- BaMgSi in P4/nmm, tetragonal: r²SCAN V/N 28.2 Å³ per atom [measured: volume 27.88 Å³/atom (diffraction)]
- fcc Ag: LDA V/N 16.3 Å³ per atom [measured: volume 16.87 Å³/atom (diffraction)]
- CaHfPd10 in P6/mmm, hexagonal: GGA-PBEsol lattice parameter a 5.136 Å, lattice parameter c 8.886 Å, ρ_calc 10.49 g/cm³, mean nearest-neighbour distance 2.668 Å
- Ti2TaNbO8 in C2/m, monoclinic: GGA-PBE density of states within about 0.4 eV of the Fermi energy 0.478 states/eV per atom, near-EF spin polarization 41.47 %